Simulation summary

optB88-vdW gives NiAs-type NiBi a density of electronic states g(E) within roughly 0.4 eV on either side of the Fermi level of 0.645 states/eV per atom. r²SCAN predicts that chalcopyrite AgAlSe2 (space group I-42d) (remark: doubtful: it includes the strain energy of another functional's geometry) has a heat of formation of -0.74 eV per atom. PET-OMAD-S (machine-learned potential) gives ZrC (space group P63/mmc, hexagonal) a cell volume per atom of 12.7 Å^3/atom. Experimentally, ZrC (Fm-3m) has a volume of 12.98 Å³/atom (298 K, diffraction). PBE predicts that HfZrAlAsTe2 (space group P-4m2, tetragonal) (2/2 SL) has a heat of formation of -0.77 eV per atom. PET-OMat-S (machine-learned potential) predicts that SnGeSi4 (space group Pmma, orthorhombic) (2/2 SL) has a polycrystalline shear modulus in the Voigt-Reuss-Hill approximation of 45.45 GPa, a Young's modulus E in the Hill approximation of 112.2 GPa, a Poisson's ratio (Voigt–Reuss–Hill average) of 0.234, an estimated Vickers hardness (empirical correlation) of 6.863 GPa, a speed of sound (longitudinal, polycrystalline) of 6.010 km s⁻¹ and a transverse elastic wave velocity in the polycrystal of 3.540 km s⁻¹. LDA gives In2Ga2Sb3P (space group Cmm2) (1 + 1 superlattice) a density of electronic states g(E) within roughly 0.4 eV on either side of the Fermi level of 0.051 states/eV per atom. PET-OMat-S (machine-learned potential) predicts that ordered ZrTa0.5Nb0.5CN (space group Pm, monoclinic) (1/1 SL) has a polycrystalline shear modulus in the Voigt-Reuss-Hill approximation of 147.8 GPa, a Young's modulus E in the Hill approximation of 371.9 GPa, a Poisson's ratio (Voigt–Reuss–Hill average) of 0.258, a speed of sound (longitudinal, polycrystalline) of 7.124 km s⁻¹, a transverse elastic wave velocity in the polycrystal of 4.067 km s⁻¹ and a Debye temperature derived from elastic moduli of 590.9 K. r²SCAN predicts that Mg2Cu2SnSb (space group P-4m2, tetragonal) (1/1 SL) has a heat of formation of -0.27 eV per atom. PBE+D3(BJ) predicts that a 2D slab of CoO2 has a net spin moment of 0.33 μ_B/atom. LDA predicts that a 2D slab of WSTe (2L, θ = 180°, S-over-hollow registry) (remark: doubtful) has a conduction band minimum below the vacuum level of 3.28 eV. r2SCAN+D3(BJ) gives ordered SnS0.75SeTe0.25 (space group P3m1, trigonal) a unit-cell parameter a of 3.791 Å, a lattice parameter c of 24.80 Å, a ρ of 5.456 g cm⁻³, a ⟨dNN⟩ of 2.673 Å and a mean nearest-neighbour (NN) distance of tin for a coordination number of 6 of 2.692 Å. PBE gives Al2AsP (space group P4/mmm) (1 + 1 superlattice) a density of electronic states g(E) within roughly 0.4 eV on either side of the Fermi level of 0.344 states/eV per atom.